1. rock salt nickelous oxide, under biaxial strain of -1.2% in the (001) plane: DFT-PBE (remark: not the ground state) crystallographic density D<sub>x</sub> 6.718 g cm⁻³, ⟨d<sub>NN</sub>⟩ 2.077 Å, shortest Ni–neighbor distance in the first coordination shell 2.077 Å, longest Ni–neighbour distance in the first coordination sphere 2.139 Å, relative change in the (001) interplanar spacing 1.790 % [experiment: unstrained NiO (cubic, Fm-3m): density = 6.67 g/cm³ (298 K)]
2. ordered Ba<sub>0.5</sub>Sr<sub>0.5</sub>TiO<sub>3</sub> (space group Pm, no. 6), pressure: 6 GPa: DFT-PBEsol (remark: doubtful: the cell may not be fully relaxed) directional harmonic mean hole mass ⟨1/m<sub>h</sub>*⟩⁻¹ 1.123 m0
3. FeNiN (space group P4/mmm), +1.5% biaxial strain in the (001) plane: PET-OMat-S (machine-learned potential) strain-induced change in total energy 5.758 meV per atom, mean in-plane normal stress in the tension-positive convention 6.433 GPa
4. lanthanum nickel borocarbide (LaNi<sub>2</sub>B<sub>2</sub>C) (space group I4/mmm, no. 139), with the lattice vectors of LuNi<sub>2</sub>B<sub>2</sub>C: DFT-PBE DOS within ~0.2 eV of E<sub>F</sub> 0.497 states/eV per atom
5. AsCl<sub>9</sub>Cs<sub>3</sub>Sb (space group P3m1, no. 156): HSE06@PBE calculated band-gap energy 3.26 eV
6. Ag2CuSn (space group P3m1): DFT-PBE cell volume per atom 18.7 Å³ per atom
7. L12 AgPt3 (space group Pm-3m), -4.5% uniaxial strain along [001], other dimensions held: DFT-r2SCAN DOS within ~0.2 eV of E<sub>F</sub> 0.818 states/eV per atom, avg. Fermi velocity v<sub>F</sub> 4.572 10⁵ m/s, strain-induced change in total energy 29.92 meV per atom, applied uniaxial stress (σ > 0 for tension) -14.20 GPa
8. elemental rhodium (Rh): DFT-PBE elastic constant C<sub>44</sub> 188.6 GPa, Voigt-Reuss-Hill Poisson ratio ν<sub>VRH</sub> 0.251, polycrystalline longitudinal sound velocity 6.268 km s⁻¹, polycrystalline shear wave velocity 3.616 km s⁻¹, Debye temperature from elastic wave velocities 493.6 K [experiment: C44 = 184 GPa (fcc, 300 K), Poisson's ratio = 0.26 (fcc, 293 K), longitudinal speed of sound = 6190 m/s, transverse speed of sound = 3470 m/s, Debye temperature = 480 K (fcc)]
9. GaInAsBi (space group R3m), on the lattice of GaInAsSb: PET-OMAD-S (machine-learned potential) lowest zone-center optical phonon frequency (negative if imaginary) 28.13 cm^-1
10. Cr<sub>3</sub>Te<sub>4</sub> (space group C2/m, no. 12): DFT-PBE DOS within ~0.2 eV of E<sub>F</sub> 0.335 states/eV per atom, spin polarization around the Fermi energy 89.06 %, largest atomic spin magnetic moment 3.376 Bohr magnetons [experiment: ordered moment = 2.68 μB (monoclinic, single crystal, for Cr, 3 K, field-dependent magnetization M(H))]
11. CuAu-I ordered In<sub>0.5</sub>Ga<sub>0.5</sub>As (space group P-4m2, no. 115): DFT-PBE a 4.219 Å, cell parameter along the c axis 5.986 Å, crystallographic density D<sub>x</sub> 5.211 g cm⁻³, ⟨d<sub>NN</sub>⟩ 2.557 Å, shortest In–neighbor distance in the first coordination shell 2.650 Å, longest In–neighbour distance in the first coordination sphere 2.650 Å
12. HfWO5 (space group Pm): PET-MAD-S 1.6 (machine-learned potential) lowest zone-center optical phonon frequency (negative if imaginary) -136.9 cm^-1
13. ordered W<sub>0.5</sub>Mo<sub>0.5</sub>Se<sub>2</sub> (space group Pmma, no. 51), under biaxial strain of +1% in the (001) plane: HSE06@PBE calculated band-gap energy 1.26 eV [experiment: W0.5Mo0.5Se2 (monolayer, P63/mmc): optical gap = 1.57 eV (monolayer, 300 K, photoluminescence)]
14. PtS<sub>2</sub>Se<sub>2</sub>Ta (space group C2/m, no. 12): rev-vdW-DF2 DOS within ~0.2 eV of E<sub>F</sub> 0.546 states/eV per atom
15. AuIn<sub>2</sub>Sb<sub>3</sub> (space group P-3m1, no. 164): PET-MAD-S 1.6 (machine-learned potential) E<sub>form</sub> -0.02 eV per atom
16. Ga3AlP4 (space group Pmm2), -2% uniaxial strain along [001]: DFT-PBE a 3.919 Å, unit-cell parameter b 7.835 Å, cell parameter along the c axis 5.391 Å, crystallographic density D<sub>x</sub> 3.611 g cm⁻³, ⟨d<sub>NN</sub>⟩ 2.376 Å, shortest Al–neighbor distance in the first coordination shell 2.373 Å
17. ordered Cd<sub>0.75</sub>Zn<sub>0.25</sub>Se (space group P2<sub>1</sub>, no. 4): Stillinger-Weber (force field) cell volume per atom 26.4 Å³ per atom
18. Al<sub>3</sub>Mg<sub>10</sub>Sn (space group Cm, no. 8): PET-MAD-S 1.6 (machine-learned potential) G<sub>VRH</sub> 24.43 GPa, VRH Young's modulus 62.33 GPa, Voigt-Reuss-Hill Poisson ratio ν<sub>VRH</sub> 0.276, polycrystalline longitudinal sound velocity 5.698 km s⁻¹, polycrystalline shear wave velocity 3.170 km s⁻¹, Debye temperature from elastic wave velocities 377.4 K
19. GeSiO4 (space group Cmmm), +1.12% shear strain between [001] and [100]: PBE+D3(BJ) lowest zone-center optical phonon frequency (negative if imaginary) 162.1 cm^-1
20. SSe<sub>3</sub>VW (space group P3m1, no. 156), biaxially strained by +3% in the (0001) plane, cell otherwise fixed: PBE+D3(BJ) ⟨d<sub>NN</sub>⟩ 2.489 Å, shortest S–neighbor distance in the first coordination shell 2.440 Å, longest S–neighbour distance in the first coordination sphere 2.440 Å
21. B<sub>4</sub>N<sub>3</sub>P (space group Cm, no. 8): GFN1-xTB (tight binding) directional harmonic mean hole mass ⟨1/m<sub>h</sub>*⟩⁻¹ 0.545 m0, G<sub>VRH</sub> 234.1 GPa, VRH Young's modulus 552.3 GPa, Voigt-Reuss-Hill Poisson ratio ν<sub>VRH</sub> 0.179, empirical Vickers hardness estimate 35.35 GPa
22. ordered KCl<sub>0.5</sub>Br<sub>0.5</sub> (space group R-3m, no. 166), under biaxial strain of -1% in the (0001) plane: DFT-PBEsol mean in-plane normal stress in the tension-positive convention -0.246 GPa
23. SrZn2Sb2 (space group P-3m1), at 1 GPa: DFT (LDA) calculated band-gap energy 0.00 eV [experiment: SrZn2Sb2 (P-3m1) at ambient pressure: band gap = 0.27 eV (polycrystal, thermal gap from the Seebeck maximum)]
24. beta-Sn3N4 (space group P63/m): PET-MAD-S 1.6 (machine-learned potential) cell volume per atom 16.8 Å³ per atom
25. Al7P3As2Sb2 (space group R3m), -1.5% biaxial strain in the (0001) plane: DFT-r2SCAN cell volume per atom 23.0 Å³ per atom
26. HfNbO4 (space group Pmn21), at 2 GPa: DFT-PBE DOS within ~0.4 eV of E<sub>F</sub> 0.367 states/eV per atom
27. ordered Cd<sub>0.5</sub>Zn<sub>0.5</sub>O (space group P3m1, no. 156), under biaxial strain of +2.4% in the (0001) plane: LAK calculated E<sub>g</sub>^dir 0.633 eV
28. Cd7HgS8 (space group Cm), +2% biaxial strain in the (010) plane, other dimensions held: DFT-PBEsol mean in-plane normal stress in the tension-positive convention 2.505 GPa
29. Al<sub>2</sub>B<sub>2</sub>O<sub>7</sub>Sr (space group R32, no. 155): rSCAN average electron effective mass 0.53 m0
30. LiZnP (space group F-43m): DFT-PBEsol lowest zone-center optical phonon frequency (negative if imaginary) 237.9 cm^-1
31. CoCuNiRu (space group F-43m, no. 216): PET-OMat-S (machine-learned potential) (remark: without LO-TO splitting) ω<sub>max</sub>(Γ) 241 cm^-1
32. tetragonal perovskite calcium manganese oxide: RPBE (remark: doubtful) average electron effective mass 0.38 m0